AlBa2NbO6 (P4/mmm, #123) / r2SCAN+D3(BJ)-ATM / bulk modulus: 173 GPa
O3W (Pm-3m, #221) / DFT-PBEsol / computed bandgap: 0.52 eV; vs observed: O3W (phase not stated): band gap = 2.8 eV (indirect, approximate)
CrMoN2 (Pmm2) / DFT-PBE / DOS within ~0.2 eV of E_F: 0.650 states/eV per atom / avg. Fermi velocity v_F: 3.436 10⁵ m/s
CdInNiZr2 (Cmmm, #65) / PET-OMat-S (machine-learned potential) / lowest zone-center optical phonon frequency (negative if imaginary): 66.31 1/cm
Li2O (Pn-3m, #224) / PBE+D3(BJ) / atomic volume: 12.0 A^3/atom; vs observed: Li2O (Fm-3m): volume = 8.26 Å³/atom (diffraction)
BaBiCu (P63/mmc, #194), at 1 GPa / DFT-PBEsol / DOS within ~0.2 eV of E_F: 0.158 states/eV per atom
Al2AsGaP2 (P3m1, #156) / DFT-PBE / atomic volume: 21.7 A^3/atom
C5Ta3Zr2 (C2/m, #12) / MACE-MPA-0 (machine-learned potential) (remark: without LO-TO splitting) / highest-frequency Γ mode without LO–TO splitting: 667 1/cm
MnPSe3 (R-3, #148) / rev-vdW-DF2 (remark: not the ground state) / formation energy from the elements: -0.20 eV per atom
BaYAgCuO5 (P4mm), +1% biaxial strain in the (001) plane, other dimensions held / PET-OMat-S (machine-learned potential) / E_strained − E_unstrained: 2.786 meV per atom / mean biaxial stress (tension positive): 3.121 GPa
α-quartz GeO2 (P3221, #154) / GLLB-SC / electron effective mass: 0.48 m_0
mitrofanovite Pt3Te4 (R-3m), +3% biaxial strain in the (0001) plane, other dimensions held / PBE+D3(BJ) / nearest-neighbor distance averaged over all atoms: 2.685 Å / shortest center-to-vertex distance in the Pt coordination polyhedron: 2.652 Å / longest Pt–neighbour distance in the first coordination sphere: 2.768 Å
Nb4S3Se5 (P3m1, #156) / GFN1-xTB (tight binding) / atomic volume: 16.7 A^3/atom
GePt4Si3 (Pm, #6) / MACE-MPA-0 (machine-learned potential) (remark: without LO-TO splitting) / highest-frequency Γ mode without LO–TO splitting: 364 1/cm
rutile MgF2 (P42/mnm) / PET-OMAD-S+D3(BJ) (machine-learned potential) / atomic volume: 10.8 A^3/atom; vs observed: volume = 10.88 Å³/atom (diffraction)
CoB (Pnma), at 5 GPa / DFT (r2SCAN) / a: 5.084 Å / b lattice parameter: 3.031 Å / cell parameter along the c axis: 3.870 Å / calculated density: 7.768 g/cc / nearest-neighbor distance averaged over all atoms: 1.944 Å / shortest center-to-vertex distance in the Co coordination polyhedron: 2.057 Å; vs observed: CoB (Pnma): a = 5.247, b = 3.045, c = 3.954 Å (Guinier powder XRD, on the paper's own axes); CoB (Pnma) at ambient pressure: density = 7.32 g/cm³ (theoretical density)
O3PbZr (P4mm, #99), +1.5% biaxial strain in the (100) plane / DFT (r2SCAN) / computed smallest direct gap: 3.096 eV
WMoO4 (P-6m2) / r2SCAN+rVV10 / second-order elastic constant C13: 13.38 GPa / second-order elastic constant C33: 63.09 GPa / second-order elastic constant C44: 13.70 GPa / ν (Hill average): 0.264
AlInP2 (P3m1, #156) / GW (G₀W₀@PBE) / computed bandgap: 2.11 eV; vs observed: In0.5Al0.5P (zincblende random alloy, F-43m): smallest direct gap = 2.6 eV (film, low-temperature optical absorption)
AlBa2O6Ta (Fm-3m, #225), started as Fm-3m / RPBE / G_H: 93.68 GPa / Young's modulus E in the Hill approximation: 232.3 GPa / second-order elastic constant C11: 228.8 GPa / second-order elastic constant C12: 109.0 GPa / second-order elastic constant C44: 126.5 GPa
rutile TaO2 (P42/mnm) / DFT-PBE / DOS within ~0.2 eV of E_F: 0.417 states/eV per atom
AlGa2In3Se6, 2D sheet, +1.2% biaxial strain in its plane / rVV10 / computed bandgap: 1.19 eV
Al5NP4 (Imm2, #44) / PBE+D3 / atomic volume: 18.3 A^3/atom
Co2FeMnNi4 (Pmm2, #25), +1.5% biaxial strain in the (001) plane / DFT-PBEsol / computed bandgap: 0.00 eV
O8Ti3Zr (Cmmm, #65), -1.6% biaxial strain in the (010) plane / GFN1-xTB (tight binding) / computed bandgap: 1.61 eV
AlAsPTl (P3m1, #156), on the lattice of InAlPAs / RPBE (remark: without LO-TO splitting) / highest-frequency Γ mode without LO–TO splitting: 363 1/cm
FeMoPt2 (Pmmm, #47) / DFT-PBEsol / total magnetic moment per atom: 0.00 Bohr magnetons per atom
ilmenite-type LiNbO3 (R-3, #148) / HSE06@PBE / computed bandgap: 5.85 eV; vs observed: LiNbO3 (ferroelectric, R3c): optical gap = 3.78 eV (direct, optical absorption)
Ca2Ni4Si3Sm2 (Cmcm, #63) / DFT-PBE / formation energy from the elements: -0.59 eV per atom
O4Sn3Sr (Cm, #8) / MACE-MPA-0 (machine-learned potential) (remark: doubtful: it includes the strain energy of another functional's geometry) / formation energy from the elements: -1.64 eV per atom
AlB2-type B2Nb (P6/mmm, #191), at 10 GPa / AM05 / atomic volume: 8.8 A^3/atom
chalcopyrite CuGaSe2 / DFT-PBEsol (remark: doubtful: the gap is so narrow that the bands may be crossed or inverted) / computed smallest direct gap: 0.122 eV; vs observed: band gap = 1.67 eV (chalcopyrite)